hybrid DFT (HSE06) run on Ir-In compound IrIn6 [P4/mmm], 4 GPa finished: computed VBM–CBM gap = 0.0 eV
r2SCAN+rVV10 run on Fe2GaB2 [Cmmm] finished: computed VBM–CBM gap = 0.0 eV
WC run on Sc-Pd-Pt-Sn compound ScPdPtSn [F-43m] finished: computed VBM–CBM gap = 0.0 eV
TPSS run on Ga4PAs2Sb [P-4m2] finished: computed VBM–CBM gap = 0.3 eV
GW (G₀W₀@r2SCAN) run on ScPO4 [Cmmm], on the lattice of ScSbO4 finished: computed VBM–CBM gap = 1.9 eV [experiment: unstrained ScPO4 (I41/amd): optical gap 7.5 eV (powder, exciton peak in VUV luminescence excitation spectrum)]
DFT (PBEsol) run on Mg4Se3Te [Cm] finished: computed VBM–CBM gap = 1.9 eV
RS-DDH run on K2CdSnS4 (potassium cadmium tin sulfide) [C2] finished: computed VBM–CBM gap = 3.6 eV [experiment: K2CdSnS4 (monoclinic): band gap 2.2 eV]
PBEsol0 run on NaCaTeI [R3m] finished: computed VBM–CBM gap = 4.0 eV
DFT-LDA run on chalcopyrite BeSiN2, (110) biaxial strain, ε∥ = +2%, ε⊥ = 0 finished: computed VBM–CBM gap = 3.5 eV
AM05 run on CsK2InCl6 (cesium potassium indium chloride) [R3], ε_biax = +2% in the (0001) plane finished: computed VBM–CBM gap = 3.7 eV
hybrid DFT (HSE06) run on Ca2PtGaO6 [R-3], at 4 GPa finished: computed VBM–CBM gap = 0.0 eV
hybrid DFT (HSE06) run on MgCd3SeTe3 [Pm] finished: computed VBM–CBM gap = 1.5 eV
DD-RSH-CAM run on Ti2CN4 [P-3m1] finished: computed VBM–CBM gap = 2.1 eV
hybrid DFT (HSE06) run on NaRa2O6Br [Fm-3m] finished: computed VBM–CBM gap = 2.9 eV
SCAN run on Rb2Ga2SiGe [P-6m2], ε_biax = +2% in the (0001) plane (remark: doubtful: the gap is so narrow that the bands may be crossed or inverted) finished: computed VBM–CBM gap = 0.0 eV
vdW-DF3-opt2 run on Mo-Zn compound MoZn3 [P4/mmm], lattice fixed to that of TaZn3 finished: computed VBM–CBM gap = 0.0 eV
hybrid DFT (HSE06) run on Mg2Hg2Se3Te [R3m], (11-20) biaxial strain, ε∥ = +2%, ε⊥ = 0 finished: computed VBM–CBM gap = 0.7 eV
DFT (r2SCAN) run on Na3Ag3Sb2 (sodium silver antimonide) [R-3m] finished: computed VBM–CBM gap = 0.6 eV
DFT (r2SCAN) run on CdSe [Fm-3m], -2.4% biaxial strain in the (110) plane finished: computed VBM–CBM gap = 0.0 eV [experiment: CdSe (phase not stated): band gap 1.7 eV (n-type electrode)]
HISS run on Ru-Cu compound RuCu3 [Pmmm], lattice fixed to that of RuIr3 finished: computed VBM–CBM gap = 0.0 eV
GLLB-SC run on Ca2Al2Se5 (calcium aluminum selenide) [P-3m1] finished: computed VBM–CBM gap = 2.4 eV
hybrid DFT (HSE06) run on Ca3MgF8 (calcium magnesium fluoride) [Immm] finished: computed VBM–CBM gap = 8.9 eV
BLYP run on V-Mo compound V3Mo [Cmcm] finished: computed VBM–CBM gap = 0.0 eV
vdW-DF3-opt2 run on ScZrN2 (scandium zirconium nitride) [C2/m] finished: computed VBM–CBM gap = 0.0 eV
DFT (PBEsol) run on Cs2Se [Fm-3m], on the lattice of Cs2S finished: computed VBM–CBM gap = 2.0 eV
WC run on CsLuTe2 (cesium lutetium telluride) [R-3m] finished: computed VBM–CBM gap = 1.2 eV
evGW0@r2SCAN run on Ca2AgO6I [R3] finished: computed VBM–CBM gap = 3.8 eV
hybrid DFT (HSE06) run on Pb4Zn2Se3Te3 [Cm], lattice fixed to that of Pb4Cd2Se3Te3 finished: computed VBM–CBM gap = 0.8 eV
r2SCAN+rVV10 run on HfSnS4 [P-3m1], on the lattice of HfTiS4 finished: computed VBM–CBM gap = 1.1 eV
WC run on Ba2TiPtO6 (barium titanium platinum oxide) [Fm-3m], lattice fixed to that of Ba2ZrPtO6 finished: computed VBM–CBM gap = 0.7 eV
GW (G₀W₀@HSE06) run on CdAlSbSe [R3m], ε_biax = -1% in the (0001) plane finished: computed VBM–CBM gap = 1.6 eV
DFT (PBEsol) run on Au2B2STe2Se [C2] finished: computed VBM–CBM gap = 0.4 eV